Calculated properties

| Formula | Symmetry | Case | Method | Remark | top zone-centre optical mode [1/cm] | experiment |
|---|---|---|---|---|---|---|
| orthorhombic CO₂ (carbon dioxide) | Pbcn | at a pressure of 2 GPa | HSE06+D3 | without LO-TO splitting | 2472 | CO2 (alpha-CO2 (cubic), Pa-3): highest zone-centre phonon 2344 cm⁻¹ (film, 65 K, infrared transmission spectroscopy) |
| rhombohedral FeCoF₆ | R3̄ | - | CHGNet 0.3.0 (machine-learned potential) | without LO-TO splitting | 428 | - |
| orthorhombic ordered SrS₀.₂₅Se₀.₇₅ | Cmmm | - | PBEsol | without LO-TO splitting | 194 | - |
| orthorhombic Fe₅Pt₆Pd | Cmmm | - | EAM (force field) | without LO-TO splitting | 233 | - |
| tetragonal CS₂ (carbon bisulfide) | P4₂/mnm | (001) biaxial strain, ε = +0.75% | vdW-DF | without LO-TO splitting | 1484 | unstrained CS2 (Cmce): highest zone-centre phonon 1530 cm⁻¹ (ATR infrared) |
| trigonal In₄Ga₂P₅As | P3m1 | - | GFN1-xTB (tight binding) | without LO-TO splitting | 371 | - |
| tetragonal PdCu₂Al₃ | P4/mmm | - | EAM (force field) | doubtful: it relaxed to a cell whose proportions differ from the given one's by over 8%; without LO-TO splitting | 284 | - |
| AlPt2Cu5 | C2/m | - | EAM (force field) | without LO-TO splitting | 300 | - |
| CdGeZn2O4 | P2/m | - | MACE-MPA-0 (machine-learned potential) | without LO-TO splitting | 458 | - |
| HgMgTe2 | R3m | - | r2SCAN | without LO-TO splitting | 242 | - |
| cubic barium zirconium oxide | - | (110) biaxial strain, ε = -2% | r2SCAN | without LO-TO splitting | 558 | unstrained BaZrO3 (cubic perovskite, Pm-3m): highest zone-centre phonon 516 cm⁻¹ (single crystal, infrared reflectivity with Kramers-Kronig analysis) |
| monoclinic HgPbMg₂Te₄ | C2/m | - | PET-OMat-S (machine-learned potential) | without LO-TO splitting | 182 | - |